compound	space group	system	theory	remark	result	lab value
monoclinic Ge<sub>2</sub>OF<sub>2</sub>	C2/m	-	DFT (LDA)	-	computed band gap 3.03 eV	-
chloromagnesite (MgCl<sub>2</sub>)	-	+1% equibiaxial strain in (0001)	PET-OMat-S+D3(BJ) (machine-learned potential)	-	volume 22.4 Å³ per atom	unstrained MgCl2 (R-3m): volume 21.88 Å³/atom (diffraction)
orthorhombic CoPt<sub>3</sub>Si<sub>8</sub>	Cmmm	-	DFT-PBEsol	-	density of states within about 0.4 eV of the Fermi level 0.203 states/eV per atom	-
monoclinic ordered MnS<sub>0.5</sub>Te<sub>0.5</sub>	Cm	-	DFT-r2SCAN	-	computed band gap 0.51 eV	-
trigonal LiRu<sub>3</sub>S<sub>6</sub>	P-3m1	-	DFT (LDA)	-	density of states within about 0.2 eV of the Fermi level 1.124 states/eV per atom; largest spin moment on one atom 0.002 μB	-
tetragonal TiCo<sub>2</sub>Ni	P4/mmm	-	DFT-PBEsol	-	density of states within about 0.2 eV of the Fermi level 0.952 states/eV per atom; mean Fermi velocity 2.395 10⁵ m/s; spin polarisation near the Fermi level -49.03 %; largest spin moment on one atom 0.844 μB	-
ZrSi5Ge6	P3m1	-	DFT-PBEsol	doubtful: the gap is so narrow that the bands may be crossed or inverted	computed smallest direct gap 0.436 eV	-
tetragonal Si<sub>2</sub>As<sub>2</sub>O	I4/mmm	-	PBE+D3	-	density of states within about 0.2 eV of the Fermi level 0.246 states/eV per atom	-